1. trigonal WMoS2Se2 (P3m1), +2.4% biaxial strain in the (0001) plane, other dimensions held: SevenNet-l3i5+D3(BJ) (machine-learned potential) lowest optical phonon at the zone centre (negative if imaginary) 15.70 cm⁻¹
2. orthorhombic ScNbO4 (Pmn21), -2% uniaxial strain along [001]: PBEsol lattice constant a 3.384 Å, lattice constant b 7.650 Å, lattice constant c 5.200 Å, density 4.980 g/cm³, mean distance to the nearest neighbour 1.958 Å, shortest distance from O to its first shell of neighbours 1.840 Å
3. rutile SnO2 (P42/mnm), -0.75% uniaxial strain along [100]: rigid-ion Morse (force field) (remark: without LO-TO splitting) top optical phonon 861 cm-1; vs experimental value: unstrained SnO2 (rutile, P42/mnm): highest zone-centre phonon 776 cm⁻¹ (single crystal, B2g, Raman)
4. Y2AuCuSb4 (P-4m2), +1% biaxial strain in the (001) plane: PBEsol strain normal to the (001) plane -1.305 %
5. tetragonal Nb2Se5 (I4/mmm): SevenNet-l3i5 (machine-learned potential) volume 42.6 Å³/atom
6. tetragonal HfGeSi2O8 (I-4m2), +2% biaxial strain in the (110) plane: SevenNet-0 (machine-learned potential) volume 10.6 Å³/atom
7. B2 RuAl, -4.5% uniaxial strain along [001], other dimensions held: LDA lowest optical phonon at the zone centre (negative if imaginary) 345.8 cm⁻¹
8. monoclinic ZrPt2NiGe4 (Pm): LDA density of states within about 0.2 eV of the Fermi level 0.510 states/eV per atom
9. Ga3AlAs4 (R3m): HSEsol theoretical band gap 1.50 eV; vs experimental value: Ga0.75Al0.25As (alloy, F-43m): band gap 1.81 eV (film, 300 K, direct, reflectivity)
10. tetragonal La2RuAlO6 (P4/mmm): CHGNet 0.3.0 (machine-learned potential) (remark: without LO-TO splitting) top optical phonon 731 cm-1
11. rock-salt PbSe: SCAN theoretical band gap 0.56 eV; vs experimental value: band gap 0.28 eV (cubic, 298 K)
12. monoclinic TiMoS4 (P2/m): PBEsol theoretical band gap 0.00 eV
13. MgZnSe2 (P3m1), +1.6% biaxial strain in the (0001) plane, other dimensions held: PET-MAD-S 1.6 (machine-learned potential) energy relative to the unstrained cell 4.640 meV/atom, mean in-plane stress, positive in tension 1.829 GPa
14. tetragonal Fe4Co4CN (P4/mmm): MACE-MPA-0 (machine-learned potential) volume 10.4 Å³/atom
15. orthorhombic Hf3SiO8 (Immm), -2.25% biaxial strain in the (100) plane, other dimensions held: LAK mean electron mass 1.01 m_e
16. LuAlO3 (R3c): PBEsol (remark: without LO-TO splitting) top optical phonon 744 cm-1
17. trigonal VFeC (P3m1), at 2 GPa: PBEsol change in volume -0.851 %
18. Sr2SnRuO6 (I4/m): SevenNet-0 (machine-learned potential) energy of formation -1.98 eV/atom
19. cubic Mg4Mn6O13 (I-43m): PBE+U volume 14.4 Å³/atom
20. cubic MgPt (P213): PBEsol energy of formation -0.66 eV/atom; vs experimental value: formation enthalpy -157 kJ/mol (give or take 0.022, at 298 K, by solution calorimetry)
21. trigonal CoPt2Si6 (P-3m1): TPSS density of states within about 0.2 eV of the Fermi level 0.182 states/eV per atom
22. tetragonal ZrMoCoSi2 (I-4m2), -0.5% biaxial strain in the (001) plane: MACE-MPA-0 (machine-learned potential) energy relative to the unstrained cell 0.464 meV/atom, mean in-plane stress, positive in tension -0.978 GPa
23. tetragonal GeSi2 (I-4m2), +1% biaxial strain in the (001) plane: GW (G₀W₀@PBE) theoretical band gap 0.83 eV
24. trigonal Ni2CuAl2 (P3m1): r2SCAN density of states within about 0.2 eV of the Fermi level 0.544 states/eV per atom
25. orthorhombic PVO4 (Cmmm), +2.4% biaxial strain in the (001) plane: PBEsol volume 8.8 Å³/atom; vs experimental value: unstrained PVO4 (Cmcm): volume 10.65 Å³/atom (diffraction)
26. rhombohedral Ni4AuCuSn2 (R-3m): PBEsol lattice constant a 4.236 Å, lattice constant c 20.91 Å, density 11.23 g/cm³, mean distance to the nearest neighbour 2.535 Å, shortest distance from Cu to its first shell of neighbours 2.505 Å, longest distance from Cu to its first shell of neighbours 2.578 Å
27. hexagonal LiGaGe (P63mc), +2% biaxial strain in the (0001) plane: PBEsol lattice constant a 4.280 Å, lattice constant c 6.722 Å, density 4.650 g/cm³, mean distance to the nearest neighbour 2.648 Å, shortest distance from Ga to its first shell of neighbours 2.583 Å, longest distance from Ga to its first shell of neighbours 2.811 Å; vs experimental value: unstrained LiGaGe (hexagonal, P63mc): a = 4.17, c = 6.78 Å (X-ray diffraction), density 4.84 g/cm³ (from lattice constants)
28. rock-salt HfC (Fm-3m): PBEsol volume 12.2 Å³/atom
29. orthorhombic Ti2CdPb (Pmmm), +1.5% biaxial strain in the (001) plane, other dimensions held: PBE lowest optical phonon at the zone centre (negative if imaginary) 60.44 cm⁻¹
30. orthorhombic ordered Hf0.5Zr0.5Si (Pmn21): r2SCAN+SOC theoretical band gap 0.00 eV
31. tetragonal NaCuMgTe2 (P-4m2): PET-OMat-S (machine-learned potential) (remark: without LO-TO splitting) top optical phonon 279 cm-1
32. orthorhombic YFeCu (Imma): LDA (remark: doubtful: it includes the strain energy of another functional's geometry) energy of formation -0.04 eV/atom